DFT results

[HSE06] S5Sn4Zn (I4/mmm): calculated band gap Eg = 0.62 eV
[r2SCAN] GaSbSe2Te, 2D sheet: calculated band gap Eg = 0.27 eV
[rev-vdW-DF2] AsIS (Pnma), +2% biaxial strain parallel to (001): calculated band gap Eg = 1.24 eV
[HSE06@PBE] Al3LuO6 (R3): calculated band gap Eg = 7.18 eV
[PBEsol] GeSi14Sn (P-42m), -3% [100] uniaxial strain: calculated band gap Eg = 0.00 eV
[LDA] ClNiPZn (I-4m2), P = 6 GPa: calculated band gap Eg = 0.00 eV
[r2SCAN] Y5AlP6 (P-6m2) (remark: doubtful: so small a gap may close between the k-points): calculated band gap Eg = 0.07 eV
[r2SCAN] HfSe8Ti2Zr (Pmm2): calculated band gap Eg = 0.31 eV
[r2SCAN] MgO4Zn3 (Pm), (010) plane strained biaxially by +1.5%, remaining dimensions unchanged: calculated band gap Eg = 1.54 eV; vs experiment: Mg0.25Zn0.75O (alloy, wurtzite, P63mc): band gap = 3.8 eV (film, 300 K, optical absorption)
[PBE] GeSiN2O (P21), +2.25% biaxial strain in the (100) plane: calculated band gap Eg = 3.27 eV
[PBEsol] NbSSe (P-3m1): calculated band gap Eg = 0.00 eV
[WC] cubic perovskite CdCsF3: calculated band gap Eg = 3.21 eV
[PBEsol] Co2NiPd (P2_1/m), (100) plane strained biaxially by +2%, remaining dimensions unchanged: calculated band gap Eg = 0.00 eV
[PBE+D3] Al2As3In (P3m1): calculated band gap Eg = 0.78 eV
[PBE] AsIn7P6 (Imm2): calculated band gap Eg = 0.22 eV
[LDA] CdS2Zn (P3m1): calculated band gap Eg = 1.22 eV
[PBEsol] Al5N6Y (P2/m): calculated band gap Eg = 1.85 eV
[HSE06] CO2 (Fd-3m): calculated band gap Eg = 6.61 eV
[vdW-DF-cx] AsGaIn2Sb2 (C2): calculated band gap Eg = 0.00 eV
[GFN1-xTB (tight binding)] C2Ge2Si3Sn (Cm), -1% [001] uniaxial strain: calculated band gap Eg = 0.00 eV
[B3LYP] zinc-blende AlSb, under uniaxial strain of +3% in the [001] direction, other dimensions fixed: calculated band gap Eg = 2.37 eV; vs experiment: unstrained AlSb (F-43m): band gap = 1.6 eV (300 K)
[HSE03] O4SiTi (Cmmm): calculated band gap Eg = 2.40 eV
[GFN1-xTB (tight binding)] NbS8W3 (P-6m2), +2.4% biaxial strain parallel to (0001): calculated band gap Eg = 0.00 eV
[LDA] CInZr2 MAX phase, -1.5% biaxial strain parallel to (0001): calculated band gap Eg = 0.00 eV
[PBE0@PBE] Ba2LaO6Ru (R-3), P = 10 GPa: calculated band gap Eg = 2.84 eV
[LDA+U] Ba3NiO9Ta2 (P-3m1): calculated band gap Eg = 3.34 eV
[HSE06@PBE] MoSe2, 2D sheet: calculated band gap Eg = 2.11 eV
[HSE06@PBE] GePbSe4Zn (I-4), lattice parameters set to PbZnSiSe4 values: calculated band gap Eg = 1.10 eV
[PBE+D4] cinnabar-type HgO: calculated band gap Eg = 1.08 eV; vs experiment: HgO (montroydite, Pnma): band gap = 1.9 eV
[PBE+D3(BJ)] C2CuN2S2 (P-1): calculated band gap Eg = 0.00 eV; vs experiment: band gap = 1.3 eV (triclinic chain structure, powder, diffuse reflectance)
[PBEsol] BiCaSr (Imm2), lattice parameters set to BaSrBi values: calculated band gap Eg = 0.00 eV
[AM05] MoSe4W (Pmmn), -1.5% [001] uniaxial strain: calculated band gap Eg = 0.80 eV; vs experiment: Mo0.5W0.5Se2 (monolayer, P63/mmc): optical gap = 1.57 eV (monolayer, 300 K, photoluminescence)